Simulation summary

Compound; Symmetry; System; measured; Method; Remark; Result
monoclinic C4H3N3; Pc; at 1.5 GPa; C4H3N3 (Pc) at ambient pressure: volume 10.74 Å³/atom (158 K, diffraction); PET-OMat-S+D3(BJ) (machine-learned potential); -; volume 9.8 Å³ per atom
rhombohedral Ni4Ga3Ge; R3; -; -; optPBE-vdW; doubtful: it includes the strain energy of another functional's geometry; formation energy per atom -0.32 eV per atom